DFT-HSE06 gives monoclinic O3 Rb1 Ru1 in No. 14 (remark: not the ground state; doubtful) a magnetic moment of 0.20 μ_B/atom.
PET-OMat-S (machine-learned potential) predicts that tetragonal Ge4 Sc1 Ti1 Zr4 in No. 83 has a lowest zone-center optical phonon frequency (negative if imaginary) of 108.0 1/cm.
PET-OMAD-S (machine-learned potential) predicts that monoclinic Cd2 Hg2 Mg1 Se5 in No. 12 has a lowest zone-center optical phonon frequency (negative if imaginary) of -60.09 1/cm.
DFT-r2SCAN gives tetragonal Mo1 Pt4 Rh3 in No. 139 a spectral reflectance at 589 nm of 72.84 %, a n at 589 nm of 2.967, an absorption index k at 589 nm of 5.289, a n at 193 nm of 0.983 and an absorption index k at 193 nm of 1.900.
HSE06@PBE gives orthorhombic Al1 Li1 O6 Zr2 in No. 25 a calculated E_gap of 3.89 eV.
r2SCAN+D3(BJ) predicts that trigonal Bi1 H1 In1 K1 in No. 156 has a volume of 28.3 Å^3/atom.
PET-OMat-S (machine-learned potential) gives orthorhombic Ba1 In6 Mg2 Sr1 in No. 21 ((001) in-plane biaxial strain of -3%) an energy difference ΔE with respect to the unstrained lattice of 11.86 meV atom⁻¹ and a half-trace of the in-plane stress tensor (compression negative) of -2.215 GPa.
DFT-PBEsol predicts that MnP-type PdSi (+2.25% [010] uniaxial strain) has a density of states within about 0.2 eV of the Fermi energy of 0.224 states/eV per atom, an energy difference ΔE with respect to the unstrained lattice of 2.090 meV atom⁻¹ and a uniaxial tensile stress (negative in compression) of 2.179 GPa.
DFT-PBEsol gives monoclinic Hf1 P4 Sr2 Zr1 in No. 10 (P2/m ordering, 46% unlike pairs) a density of states within about 0.4 eV of the Fermi energy of 0.175 states/eV per atom.
DFT-r2SCAN predicts that cubic Br6 K2 Ta1 in No. 225 ((001) in-plane biaxial strain of -1.5%) has a density of 4.330 g/cm^3, a mean nearest-neighbor separation of 2.800 Å, a minimum first-shell coordination distance d_min of Ta of 2.552 Å, a longest center-to-vertex distance in the Ta coordination polyhedron of 2.569 Å and a strain perpendicular to the (001) plane of 1.632 %.
rev-vdW-DF2 predicts that β-InSe in P63/mmc (+1.2% shear strain between [1-100] and [11-20]) has a calculated Eg^dir of 0.227 eV. Experiment gives InSe (P63/mmc) a band gap of 1.34 eV (as the energy of the lowest free exciton, at 17 K, by optical absorption, on a single crystal).
SevenNet-0 (machine-learned potential) predicts that trigonal In2 Pb7 in No. 162 has an enthalpy of formation of 0.00 eV per atom.
DFT-PBEsol gives tetragonal Mn1 Pr1 Si1 in No. 129 a density of states within about 0.2 eV of the Fermi energy of 2.343 states/eV per atom, a DOS spin polarization near EF of 51.61 % and a maximum site-projected spin moment of 1.915 Bohr magnetons. As measured, Mn1 Pr1 Si1 (Pmmn) has an ordered moment of 2.86 μB (for Mn, 2 K, neutron powder diffraction).
PBEsol+D3(BJ) predicts that SiC2N4 in Pn-3m (+2% biaxial strain in the (001) plane) has a calculated E_gap of 4.19 eV.
PET-OMat-S (machine-learned potential) predicts that Sn4Ga2S in C2/m has an enthalpy of formation of -0.01 eV per atom.
DFT-PBEsol predicts that orthorhombic Al2 Pt3 Rh3 in No. 47 (lattice parameters set to Pt3Cu3Al2 values) has a density of states within about 0.2 eV of the Fermi energy of 0.782 states/eV per atom.
DFT-r2SCAN predicts that Zr6SiP2 in P-62m has a volume of 19.1 Å^3/atom.
DFT-r2SCAN predicts that HfCuPb in Pnma (-1% biaxial strain in the (100) plane) has an a-axis length of 6.933 Å, a b of 3.960 Å, a unit-cell parameter c of 8.368 Å, a density of 12.99 g/cm^3, a mean nearest-neighbor separation of 2.674 Å and a minimum first-shell coordination distance d_min of Hf of 2.807 Å.
DFT-PBEsol gives monoclinic Pt2 Se5 Te1 Zr1 in No. 8 a directionally averaged hole effective mass (harmonic mean) of 0.686 m_0.
DFT-r2SCAN predicts that tetragonal Cr1 Pd6 Pt1 in No. 123 (remark: without LO-TO splitting) has a highest optical phonon frequency at Γ of 214 1/cm.
DFT-r2SCAN gives monoclinic Al1 La1 Ni1 in No. 12 (+2.25% shear, axes [010] and [100]) a density of states within about 0.2 eV of the Fermi energy of 0.455 states/eV per atom, an energy difference ΔE with respect to the unstrained lattice of 1.767 meV atom⁻¹ and a shear stress σs of 1.205 GPa.
PET-OMat-S (machine-learned potential) gives tetragonal Cu3 Fe1 Ni2 Pd2 in No. 99 an enthalpy of formation of -0.04 eV per atom.
DFT-PBEsol predicts that PdPt6Sn4 in P3m1 has a volume of 17.6 Å^3/atom.
r2SCAN+D3(BJ) gives monoclinic Mo3 Nb1 S1 Se7 in No. 6 a density of 6.538 g/cm^3, a mean nearest-neighbor separation of 2.507 Å, an a-axis length of 5.764 Å, a b of 3.328 Å, a unit-cell parameter c of 12.79 Å and a conventional unit-cell parameter β of 90.13 °.
DFT-PBEsol predicts that tetragonal Ge1 O4 Si1 in No. 113 (+1.6% biaxial (100) strain at constant perpendicular cell length) has a static dielectric constant κ of 13.6.
DFT-r2SCAN predicts that orthorhombic Co1 Ir1 Ru1 in No. 25 has an a-axis length of 2.675 Å, a b of 3.690 Å, a unit-cell parameter c of 7.945 Å, a density of 14.92 g/cm^3 and a mean nearest-neighbor separation of 2.598 Å.
PET-OMat-S (machine-learned potential) predicts that tetragonal Ga1 Ir2 Ti1 in No. 139 (-1% [001] uniaxial strain) has a volume of 14.6 Å^3/atom.
SevenNet-l3i5 (machine-learned potential) gives ScZnAlSn in Pmmm a polycrystalline shear modulus in the Voigt-Reuss-Hill approximation of 25.59 GPa, a Young's modulus (Voigt–Reuss–Hill average) of 68.14 GPa, a νH of 0.332, a speed of sound (longitudinal, polycrystalline) of 4.265 km s⁻¹, an aggregate shear-wave velocity VS of 2.141 km s⁻¹ and an elastic Debye temperature θD of 267.7 K.
LAK predicts that trigonal Hf1 N3 Sc2 in No. 164 has a density of states within about 0.2 eV of the Fermi energy of 0.172 states/eV per atom.
HSE06@PBE predicts that GaAlN2 in Cm (-2.4% biaxial strain in the (001) plane, other dimensions held) has a calculated E_gap of 4.66 eV.
DFT-PBEsol predicts that monoclinic Cd3 Hg2 O6 Zn1 in No. 12 (C2/m ordering, 67% unlike pairs) has a volume of 14.2 Å^3/atom.
DFT-PBEsol predicts that monoclinic Cl1 In1 Sc2 Se4 in No. 12 has a volume of 21.4 Å^3/atom.